DFT results

Formula & Space group & System & expt. & Method & Remark & Result \\
\hline
ZrGe2O6 & C2/c & V substituting for Zr, 1 in 4 & - & r²SCAN & - & net magnetic moment of the simulation cell (spin only) 1 Bohr magnetons; maximum local spin moment 0.834 Bohr magnetons \\
TiNi2Cu & P4/mmm & (110) surface, 4.3 Å film & - & HSE12 & doubtful: it includes the strain energy of another functional's geometry & surface energy 1.79 J m-2 \\
Cd$_3$S$_2$Te(10$\bar{1}$0) & P6$_3$mc & d$_{slab}$ = 3.7 Å & - & r²SCAN & - & E$_{vac}$ − E$_{VBM}$ 5.33 eV \\
HfCo$_4$As$_2$ & P4$_2$/mnm & - & - & r²SCAN & - & electronic density of states near the Fermi level (within about 0.4 eV) 0.620 states/eV per atom; spin polarisation of the electronic states near the Fermi level -48.78 %; maximum local spin moment 1.570 Bohr magnetons \\
Lu8C3N & R-3m & - & - & HSE & - & electronic density of states near the Fermi level (within about 0.4 eV) 0.332 states/eV per atom \\
KScS$_2$(11$\bar{2}$0) & R$\bar{3}$m & d$_{slab}$ = 9.5 Å & - & HISS & doubtful: it includes the strain energy of another functional's geometry & surface energy 0.69 J m-2 \\
V$_7$PbAl$_4$C$_4$ & Cm & two widely spaced dopants & - & GGA-PBEsol & - & electronic density of states near the Fermi level (within about 0.4 eV) 0.618 states/eV per atom \\
Mo$_2$RuCu(110) & P4mm & d$_{slab}$ = 4.5 Å & - & SOGGA & doubtful & electronic density of states near the Fermi level (within about 0.2 eV) 0.866 states/eV per atom \\
Ge2SnF8 & C2/m & sheet, 3 layers & - & HSE & - & theoretical direct gap E$_g$,dir 4.780 eV; hole eff. mass (directional harmonic avg.) 2.240 m_0 \\
Zr5VRu4 & P4/mmm & (110) surface, 9.1 Å film & - & r²SCAN & doubtful & electronic density of states near the Fermi level (within about 0.2 eV) 0.659 states/eV per atom; spin polarisation of the electronic states near the Fermi level 4.62 %; maximum local spin moment 2.769 Bohr magnetons \\
BaAu$_3$Bi$_3$ & P6$_3$/m & - & - & PET-MAD-S 1.6 (machine-learned potential) & - & heat of formation -0.38 eV/atom \\
MgLa$_3$Ag$_4$ & P4/mmm & - & - & r²SCAN & - & electronic density of states near the Fermi level (within about 0.4 eV) 0.846 states/eV per atom \\
In5Al2P7 & P1 & - & - & HSE & - & theoretical maximum bandgap in the neighbourhood of the Fermi energy 2.036 eV; theoretical occupied-unoccupied gap 2.036 eV \\
PrNi2In & Pmma & - & - & r²SCAN & - & electronic density of states near the Fermi level (within about 0.4 eV) 0.885 states/eV per atom; spin polarisation of the electronic states near the Fermi level 35.40 %; maximum local spin moment 2.044 Bohr magnetons \\
Ir5CuAl4 & P4/mmm & - & - & HISS & - & electronic density of states near the Fermi level (within about 0.2 eV) 0.159 states/eV per atom \\
PbZrO$_3$ & P2$_1$/c & - & - & HSE & - & theoretical direct gap E$_g$,dir 4.117 eV \\
Rh$_6$SnSb & Fm$\bar{3}$m & neutral V$_\text{Rh}$ defect, 32-site supercell & - & HSE12s & - & electronic density of states near the Fermi level (within about 0.4 eV) 0.590 states/eV per atom \\
Sr$_2$Pt$_4$GaAl$_3$ & C222 & - & - & GGA-PBEsol & - & cell length a 6.215 Å; b-axis length 6.240 Å; c-axis lattice parameter 10.01 Å \\
Sr2RuRhO6 & R-3 & Sc substituting for Sr, 1 in 6 & - & GGA-PBEsol & - & substitution energy -1.04 eV \\
Ir2RhCo4Ni & P4/mmm & neutral Rh-on-Ir antisite (next to 8 Co and 4 Ni), 32-atom cell & - & GGA-PBEsol & - & average outward displacement of the defect's nearest neighbors 0.005 Å; largest host-atom relaxation distance 0.013 Å \\
YTaO$_4$(100) & Pmn2$_1$ & d$_{slab}$ = 8.9 Å & bulk YTaO4 (phase not stated): optical gap 5.2 eV (luminescence excitation spectrum) & HSE & - & theoretical bandgap 4.65 eV \\
PdCo$_7$Si$_2$Ge$_2$ & Pm & neutral Si$_\text{Ge}$ defect (site 1 of 2), 24-atom supercell, elemental reference states & - & GGA-PBEsol & - & formation energy -0.90 eV \\
D022 NbAl$_3$ & - & In$_\text{Nb}$ defect, doped with 11.1% indium & - & GGA-PBEsol & - & electronic density of states near the Fermi level (within about 0.4 eV) 0.276 states/eV per atom \\
InGa3N4 & P-4m2 & neutral In vacancy, 32-atom cell & In0.25Ga0.75N (alloy, wurtzite, P63mc): band gap 2.71 eV (film, spectroscopic ellipsometry) & HSE & - & theoretical maximum bandgap in the neighbourhood of the Fermi energy 0.233 eV; theoretical occupied-unoccupied gap 0.000 eV; net magnetic moment of the simulation cell (spin only) 3 Bohr magnetons; maximum local spin moment 0.593 Bohr magnetons \\